Calculated properties

| Crystal | Symmetry | System | Theory | Remark | Result | measured |
|---|---|---|---|---|---|---|
| ScInCu2O4 | P-3m1 | (11-20)-oriented surface, 4.9 Å thick film | r2SCAN+D3(BJ) | - | VBM depth below vacuum 4.3 eV | - |
| ZnMgO2 | Pmc21 | (010)-oriented surface, 5.6 Å thick film | PET-OMat-S+D3(BJ) (machine-learned potential) | - | specific surface energy 1.5 J/m² | - |
| CrSi2 | P6422 | - | PW91 | - | calculated maximum gap around the Fermi energy 0.368 eV; calculated gap between the highest occupied and lowest unoccupied levels 0.368 eV | band gap 0.35 eV |
| TlCsO | P-1 | - | DFT (PBEsol) | - | highest Γ-point phonon frequency of the simulation cell 357.9 cm^-1 | - |
| CrMo3N4 | P-6m2 | neutral Cr_Mo (site 1 of 2), relative to the pure elements, supercell of 32 atoms | SevenNet-0 (machine-learned potential) | - | formation energy 0.0 eV | - |
| Ta6CN5 | Amm2 | - | r2SCAN meta-GGA | - | calculated band gap 0.0 eV | - |
| PdCo | Fd-3m | (001)-oriented surface, 7.5 Å thick film | PW91 | - | net magnetization 1.1 μ_B/atom | - |
| HgCdPCl | Pmm2 | - | rev-vdW-DF2 | - | cell length a 4.506 Å; b-axis length 4.512 Å; lattice constant c 5.541 Å | - |
| beta-AlNi | - | (110)-oriented surface, 10.2 Å thick film | DFT (PBEsol) | - | electronic DOS in a window of about ±0.2 eV centered on the Fermi energy 0.505 states/eV per atom | - |
| Ga2InSbAs2 | P3m1 | (11-20)-oriented surface, 8.6 Å thick film | DFT (PBE) | - | average nearest-neighbor distance 2.538 Å; vertical distance between the film's topmost and bottommost nuclei 7.258 Å; minimum atomic pair distance r_min 2.457 Å | - |
| SnGeS2Se2 | Pm | - | PBE+D3(BJ) | - | volume 22 Å³ per atom | - |
| HfSSe | P3m1 | freestanding sheet, 1L nanosheet | HSE06 hybrid DFT | doubtful | VBM depth below vacuum 6.2 eV | - |
| SbTaO4 | Pc | - | MACE-MPA-0 (machine-learned potential) | - | volume 14 Å³ per atom | SbTaO4 (Pnna): volume 13.37 Å³/atom (diffraction) |
| Nb2TaC3 | Immm | - | DFT (PBE) | - | volume 11 Å³ per atom | - |
| Si2CGe | R3m | (11-20)-oriented surface, 10.0 Å thick film | r2SCAN meta-GGA | - | electronic DOS in a window of about ±0.2 eV centered on the Fermi energy 0.264 states/eV per atom | - |
| V2S2SeTe | P3m1 | In_V (next to 3 Se and 3 Te), 25% In substitution | PBE+D3(BJ) | - | electronic DOS in a window of about ±0.4 eV centered on the Fermi energy 0.594 states/eV per atom; spin polarization around the Fermi energy -15.30 %; net μ_spin per cell 2.276 μ_B; largest on-site spin moment 0.764 μ_B | - |